| Crystal | Symmetry | Case | Method | Remark | Result | observed |
|---|---|---|---|---|---|---|
| SnPt2S4Se2 | P3m1 | neutral S vacancy (site 4 of 4), 36-atom cell | vdW-DF-cx | doubtful: it relaxed to a cell whose proportions differ from the given one's by over 8% | theoretical energy gap between occupied and unoccupied states 0.000 eV | - |
| Nb2Cu4AlGa | P4/mmm | - | GGA-PBEsol | - | mean atomic volume 13.7 Å^3/atom | - |
| ZrSn4Se10 | P-3m1 | neutral Sn vacancy (site 2 of 2), 45-atom cell, from the pure elements | rVV10 | - | energy of formation 3.64 eV | - |
| RhPt4 | R-3m | Pd atom occupying a Pt lattice site (next to 12 Pt), 1 of 28 replaced | HSE12s | - | density of electronic states g(E) within roughly 0.4 eV on either side of the Fermi level 1.079 states/eV per atom | - |
| MgZnHf2N4 | C2 | - | HSE | - | theoretical energy band gap 3.48 eV | - |
| PbCd5Se6 | R3 | neutral Se vacancy defect (site 3 of 4), 24-atom cell, chemical potentials of the pure elements | r²SCAN+rVV10 | - | energy of formation 2.67 eV | - |
| Y2STeSe | Cm | - | r²SCAN+rVV10 | doubtful: it includes the strain energy of another functional's geometry | ΔHf -2.02 eV per atom | - |
| InGa4AlAs6 | Pm | - | r²SCAN | - | a-axis lattice constant 7.038 Å; unit-cell parameter b 4.059 Å; unit cell dimension c 9.946 Å | - |
| TaNb2W2Mo | Amm2 | - | r²SCAN | - | density of electronic states g(E) within roughly 0.2 eV on either side of the Fermi level 0.626 states/eV per atom | - |
| In2Ga5AlP8 | P3m1 | neutral P vacancy defect (site 6 of 8), 48-atom cell, chemical potentials of the pure elements | HSE | doubtful: it includes the strain energy of another functional's geometry | energy of formation 3.66 eV | - |
| NbW3S6Se2 | P-6m2 | neutral S vacancy defect (site 1 of 3), 36-atom cell, chemical potentials of the pure elements | rVV10 | - | energy of formation 3.46 eV | - |
| SnTeS4 | C2/m | two-dimensional (2D) nanosheet, 1 layer thick | HSE06+D3 | - | E_vac − E_CBM 4.86 eV | - |
| Ni3AsS | Pmc21 | (110) surface, 9.5 Å film | MS-PBEl | - | work function φ 4.74 eV | - |
| NiCu2Si | I-4m2 | neutral Cu vacancy (site 2 of 2), 32-atom cell, from the pure elements | DFT-LDA | doubtful: it includes the strain energy of another functional's geometry | energy of formation 0.85 eV | - |
| MnCo2Al | P4/mmm | neutral Co vacancy, 32-atom cell, from the pure elements | r²SCAN | - | energy of formation 1.95 eV | - |
| V2NiRh | Cmcm | - | GGA-PBEsol | - | theoretical energy band gap 0.00 eV | - |
| ordered HfSe0.5Te1.5 | Pm | two-dimensional (2D) nanosheet, 3L | HISS | doubtful | theoretical energy band gap 0.42 eV | - |
| KZnSb | P-6m2 | - | GGA-PBEsol | - | theoretical energy band gap 0.48 eV | - |
| BaMg2Bi2 | Fmmm | - | HSEsol | - | theoretical energy band gap 0.55 eV | - |
| ordered WS1.5Te0.5 | C2/m | two-dimensional (2D) nanosheet, 2L | rVV10 | - | cleavage energy 0.50 J/m^2 | - |
| Ba2CaB2Se3S3 | P1 | - | r²SCAN | - | energy relative to the composition-weighted average of Ba2CaB2S6 and Ba2CaB2Se6 in their C2/m forms 3.857 meV atom⁻¹ | - |
| MgCr2O4 | Cmcm | - | r²SCAN | not the ground state | a-axis lattice constant 2.874 Å; unit-cell parameter b 9.492 Å; unit cell dimension c 9.668 Å | a = 2.851, b = 9.489, c = 9.679 Å (powder, X-ray diffraction, on the paper's own axes) |
| KNa2VO4 | I-42m | - | r²SCAN | - | average electron effective mass 2.38 m_e | - |
| IrIn2O6 | Pnnm | (001) facet, t_film = 8.7 Å | r²SCAN | - | average distance from each atom to its closest neighbor 1.957 Å; film thickness (nucleus to nucleus) 7.135 Å; shortest interatomic contact 1.870 Å | - |